GFN1-xTB (tight binding) gives trigonal ZrSi5C6 (space group P3m1, No. 156) a V/N of 12.2 Å3/atom.
PET-OMat-S (machine-learned potential) gives orthorhombic CoPtAl2 (space group Pmc21, No. 26) an enthalpy of formation of -0.61 eV atom⁻¹.
PBEsol predicts that monoclinic scandium tantalate (space group C2/c, No. 15) has an enthalpy of formation of -3.23 eV atom⁻¹.
HSE06@PBE gives orthorhombic PZO (space group Cmcm, No. 63) a computed min. direct gap of 3.128 eV.
PBE predicts that orthorhombic Mg3ZnO4 (space group Pmmm, No. 47) (+1.12% [001]/[100] shear strain) has a computed band gap of 2.78 eV.
PBEsol predicts that WNi (space group P4/mmm) (-1.2% biaxial strain in the (001) plane) has a computed band gap of 0.00 eV.
vdW-DF2 predicts that an ultrathin sheet of molybdenum diselenide has an IP of 5.68 eV.
LDA predicts that orthorhombic Ti3Mn3InP (space group Amm2, No. 38) (remark: doubtful: it includes the strain energy of another functional's geometry) has an enthalpy of formation of -0.27 eV atom⁻¹.
HSE06@PBE gives tetragonal sodium bismuth sulfide (space group I41/amd, No. 141) (+2.4% uniaxial strain parallel to [100]) a computed band gap of 0.97 eV. When NaBiS2 (alloy, Fm-3m) is measured, the band gap is 1.4 eV (nanostructure, optical absorption).
PW91 gives hexagonal vanadium mononitride (space group P-6m2, No. 187) (keeping the TaN lattice) (remark: doubtful) a density of electronic states g(E) within roughly 0.2 eV on either side of the Fermi level of 0.194 states/eV per atom.
PBEsol gives rhombohedral NaTiNBr (space group R3m, No. 160) (ε_biax = +1.5% in the (0001) plane) a magnetic moment of 0.25 μB per atom.
LDA predicts that cubic CdMg2Sn (space group F-43m, No. 216) (remark: doubtful: it includes the strain energy of another functional's geometry) has an enthalpy of formation of -0.02 eV atom⁻¹.
PBE0@PBE gives Na2ClBr (space group R-3m) (+2% biaxial strain in the (10-10) plane) a computed band gap of 5.92 eV.
LDA predicts that hexagonal hafnium diselenide (space group P63mc, No. 186) (keeping the HfS2 lattice) has a density of electronic states g(E) within roughly 0.2 eV on either side of the Fermi level of 0.141 states/eV per atom.
PBEsol gives rhombohedral Mg3WO6 (space group R-3, No. 148) (remark: doubtful) an electron effective mass of 1.75 mₑ.
PBEsol gives an ultrathin sheet of chromium ditelluride (-0.8% uniaxial strain along the shortest lattice vector) a workfunction of 5.06 eV.